Simulation summary

Cu2GeSe3 [P31m], neutral Ge vacancy, 36-atom cell, from the pure elements by r2SCAN+SOC (remark: doubtful: it includes the strain energy of another functional's geometry) -> formation energy -0.2 eV
LiAgAlGaS4 [#82] by DFT (PBEsol) -> bulk modulus 58 GPa
Hf2TiSiC4 [#156], indium-on-titanium substitution, 1/4 substitution by HSE06 hybrid DFT -> calculated widest gap near the Fermi level 1.123 eV, calculated gap between filled and empty levels 0.000 eV, net spin moment of the cell 1 μB, largest spin moment on one atom 0.163 μB
Cu2GeS2Se [#44], (010) surface, film 11.2 angstroms in thickness by GAM -> calculated band gap 0.2 eV
Nb5WMn4 [#123], (110) surface, film 6.5 angstroms in thickness by r2SCAN meta-GGA -> mean distance to the nearest neighbour 2.642 Å, distance between the film's outermost nuclei 4.727 Å, shortest distance between two atoms 2.594 Å
MgCd2S3 [#36], (010) surface, film 10.6 angstroms in thickness by HSE06 hybrid DFT -> calculated band gap 3.0 eV
Ag4CuAl3 [#10] by N12 -> density of states within about 0.2 eV of the Fermi level 0.254 states/eV per atom
ZrRh2Cu [#225] by r2SCAN meta-GGA -> lattice constant a 6.216 Å
InSn3 [#139] by PET-MAD-S 1.6 (machine-learned potential) (remark: doubtful: it relaxed to a cell whose proportions differ from the given one's by over 8%; without LO-TO splitting) -> highest zone-center phonon 106 cm⁻¹
Mg2Cd4SSe5 [#1] by SevenNet-0 (machine-learned potential) -> bulk modulus 45 GPa
ordered ZnTe0.75Se0.25 [#166] by HSE06+D3 -> volume 27 Å³ per atom
IrIn2O6 [#136] by r2SCAN meta-GGA -> formation energy -1.3 eV per atom
ScGaAlN3 [#156] by vdW-DF-C09 -> calculated widest gap near the Fermi level 1.256 eV, calculated gap between filled and empty levels 1.256 eV
Mg5Hf3 [P4/mmm], Pb substituting for Mg (site 3 of 3), 1 in 20 by vdW-DF2 (remark: doubtful) -> substitution energy 0.1 eV
ordered InP0.75As0.25 [#24], germanium-on-arsenic substitution, 1/4 substitution by DFT-LDA (remark: doubtful: it includes the strain energy of another functional's geometry) -> substitution energy 1.2 eV
CdHg2Se2Te [#36], (110) surface, film 13.2 angstroms in thickness by sX-LDA -> electron affinity 4.8 eV
PbFe2HfO6 [#31], (010) surface, film 11.1 angstroms in thickness by HSE06 hybrid DFT (remark: not the ground state) -> mean distance to the nearest neighbour 2.022 Å, distance between the film's outermost nuclei 10.04 Å, shortest distance between two atoms 1.877 Å
ZnIn2S4 [P63mc], sheet, 1 layer by rev-vdW-DF2 -> mean distance to the nearest neighbour 2.434 Å, height between the outermost atoms 9.551 Å, lattice constant a 3.893 Å
MgMnCu2S4 [#121], (100) surface, film 5.3 angstroms in thickness by r2SCAN+rVV10 -> work function 5.4 eV
SnPtS3Te [#8], neutral tellurium-on-tin antisite defect (site 2 of 2), 24-atom simulation cell, with respect to the elemental phases by PET-OMAD-S (machine-learned potential) (remark: doubtful: it includes the strain energy of another functional's geometry) -> formation energy 1.5 eV
Ba2YbBiO6 [R-3], neutral Ba vacancy, 30-atom cell by r2SCAN meta-GGA (remark: doubtful) -> density of states within about 0.4 eV of the Fermi level 1.142 states/eV per atom
Zn3In [Cmcm], (001) surface, 8.4 Å film by HSE12 -> calculated band gap 0.0 eV
A-site-ordered spinel CuGaCr4S8, neutral copper self-interstitial, calculated in a cell of 28 atoms by HSE03 (remark: not the ground state; doubtful: the moment doesn't fit the electron count, so bands are partly filled on this k-mesh) -> calculated widest gap near the Fermi level 0.511 eV, calculated gap between filled and empty levels 0.000 eV, net spin moment of the cell 24.5 μB, largest spin moment on one atom 3.211 μB
HfTeHI [R3m], neutral I vacancy, 28-atom cell by rVV10 (remark: doubtful: the moment doesn't fit the electron count, so bands are partly filled on this k-mesh) -> net spin moment of the cell 0.847 μB, largest spin moment on one atom 0.044 μB
Hf2Ge [I4/mcm], As substituting for Ge, 1 in 8 by HSE06 hybrid DFT -> substitution energy -0.6 eV
Ta3Cr8Ga [#156], iron-on-chromium substitution (site 2 of 4), 1/24 substitution by revTPSS (remark: doubtful: it includes the strain energy of another functional's geometry) -> substitution energy -0.3 eV
KNaMg2P2 [#99], tellurium-on-phosphorus substitution (site 2 of 2), 1/8 substitution by r2SCAN meta-GGA -> lattice constant a 4.439 Å, lattice constant c 7.401 Å, mean distance from the doped site to its 4 nearest neighbours 2.975 Å, change in volume per atom 4.307 %
CoNi [#62], (001) surface, film 9.9 angstroms in thickness by AM05 -> magnetic moment 1.2 μB per atom
CoNi3 [#44], (100) surface, film 4.9 angstroms in thickness by DFT (PBEsol) -> density of states within about 0.2 eV of the Fermi level 1.661 states/eV per atom, spin polarisation near the Fermi level -79.35 %, largest spin moment on one atom 1.991 μB
CdTe [#62] by HSE06 hybrid DFT -> volume 36 Å³ per atom; vs measured: CdTe (F-43m): volume 34.01 Å³/atom (diffraction)
CaNi2Ga2 [P4/nmm], (100) surface, 8.2 Å film by rev-vdW-DF2 -> density of states within about 0.2 eV of the Fermi level 0.578 states/eV per atom
Au3Sn3BiSb2 [#1] by DFT (PBEsol) -> formation energy -0.1 eV per atom